Simulation summary

According to r²SCAN, cubic Be₄Se₃O [P-43m] (uniaxial strain ε = -1% along [110]) (remark: without LO-TO splitting) has a top zone-centre optical mode of 662 cm⁻¹.
At the r²SCAN level, monoclinic CuRh₂Ir₂ [Cm] (remark: without LO-TO splitting) shows a top zone-centre optical mode of 223 cm⁻¹.
At the PBEsol level, hexagonal Zn₆AgZr₂ [P6/mmm] (remark: without LO-TO splitting) shows a top zone-centre optical mode of 235 cm⁻¹.
At the HSEsol level, MoPt2-type Pt₂V [Immm] (remark: without LO-TO splitting) shows a top zone-centre optical mode of 247 cm⁻¹.
At the PET-OMat-S (machine-learned potential) level, tetragonal Bi₃Cd₂Mg₂Cs [P4mm] (remark: without LO-TO splitting) shows a top zone-centre optical mode of 212 cm⁻¹.
According to LDA, cubic RhRuFeGe [F-43m] (remark: without LO-TO splitting) has a top zone-centre optical mode of 225 cm⁻¹.
According to r²SCAN, orthorhombic Au₃Ta [Pmmn] (remark: without LO-TO splitting) has a top zone-centre optical mode of 168 cm⁻¹.
According to rev-vdW-DF2, tetragonal In₂CuAgTe₄ [I-42m] (remark: without LO-TO splitting) has a top zone-centre optical mode of 169 cm⁻¹.
According to LDA, tetragonal SbSeO [I4/mmm] (remark: without LO-TO splitting) has a top zone-centre optical mode of 396 cm⁻¹.
According to PET-MAD-S 1.6 (machine-learned potential), trigonal Zn₃S₂Te [P3m1] (remark: without LO-TO splitting) has a top zone-centre optical mode of 332 cm⁻¹.
According to PBEsol, monoclinic BiMgAg [C2/m] (remark: without LO-TO splitting) has a top zone-centre optical mode of 241 cm⁻¹.
According to PET-OMat-S (machine-learned potential), tetragonal AlGa₆N₇ [I-4m2] (remark: without LO-TO splitting) has a top zone-centre optical mode of 740 cm⁻¹.
At the PBEsol level, orthorhombic PbZr [Cmcm] (remark: without LO-TO splitting) shows a top zone-centre optical mode of 186 cm⁻¹.
At the PBEsol+D4 level, tetragonal Al₂In₂PAs₃ [P-4m2] (remark: without LO-TO splitting) shows a top zone-centre optical mode of 372 cm⁻¹.
At the PBEsol level, Al3BN2P2 [P-4m2] (remark: without LO-TO splitting) shows a top zone-centre optical mode of 717 cm⁻¹.
According to HSE06+D3(BJ), Ga4Se3S [P63mc] (+2.4% biaxial strain in the (0001) plane) (remark: without LO-TO splitting) has a top zone-centre optical mode of 329 cm⁻¹. When unstrained Ga4Se3S (alloy, P-6m2) is measured, the highest zone-centre phonon is 324.9 cm⁻¹ (300 K, Raman scattering).
At the PBEsol level, NiAs-type niobium monosulfide (+2% uniaxial deformation along [1-100], cell otherwise fixed) (remark: without LO-TO splitting) shows a top zone-centre optical mode of 385 cm⁻¹.
According to MACE-MPA-0 (machine-learned potential), monoclinic BiCuO₂ [C2/m] (remark: without LO-TO splitting) has a top zone-centre optical mode of 603 cm⁻¹.
According to PBEsol, tetragonal CdZr₄ [I4/mmm] (remark: without LO-TO splitting) has a top zone-centre optical mode of 199 cm⁻¹.
At the BEEF-vdW level, tetragonal Au₂RhSc [P4/mmm] (remark: without LO-TO splitting) shows a top zone-centre optical mode of 209 cm⁻¹.
At the LDA level, tetragonal scandium tantalate [I-4m2] (remark: without LO-TO splitting) shows a top zone-centre optical mode of 693 cm⁻¹.
At the PET-OMat-S (machine-learned potential) level, rhombohedral LuNaTe₂ [R-3m] (remark: without LO-TO splitting) shows a top zone-centre optical mode of 152 cm⁻¹.
At the LDA level, tetragonal AuHfSc₂ [P4/mmm] (remark: without LO-TO splitting) shows a top zone-centre optical mode of 233 cm⁻¹.
According to PBEsol, trigonal TiSb₂Rh₉ [P-3m1] (keeping the TiV₂Rh₉ lattice) (remark: without LO-TO splitting) has a top zone-centre optical mode of 296 cm⁻¹.
At the PBEsol level, tetragonal silicon disulfide ((110) in-plane biaxial strain of +1.6%) (remark: without LO-TO splitting) shows a top zone-centre optical mode of 537 cm⁻¹. In experiments on unstrained SiS2 (bulk chain structure of edge-sharing tetrahedra, Ibam), the highest zone-centre phonon is 630 cm⁻¹ (Raman).
At the HSE06 level, rhombohedral MgSe₂ [R-3m] ((0001) in-plane biaxial strain of +3.6%) (remark: without LO-TO splitting) shows a top zone-centre optical mode of 293 cm⁻¹.
At the r²SCAN level, trigonal AlIn₃As₂Sb₂ [P3m1] (remark: without LO-TO splitting) shows a top zone-centre optical mode of 337 cm⁻¹.
According to HSE06, monoclinic Sb₂Ti₄O₁₁ [C2/m] (remark: without LO-TO splitting) has a top zone-centre optical mode of 947 cm⁻¹.
At the MACE-MPA-0 (machine-learned potential) level, tetragonal NiIrSi [P4₂/mmc] (remark: without LO-TO splitting) shows a top zone-centre optical mode of 358 cm⁻¹.
According to LDA, RbKCdO2 [I4mm] (remark: without LO-TO splitting) has a top zone-centre optical mode of 650 cm⁻¹.
According to PBEsol, hexagonal Ti₂CSb [P6₃/mmc] (remark: without LO-TO splitting) has a top zone-centre optical mode of 611 cm⁻¹.
According to PBEsol, trigonal Ta₂Li₂SeS₃ [P3m1] (remark: without LO-TO splitting) has a top zone-centre optical mode of 451 cm⁻¹.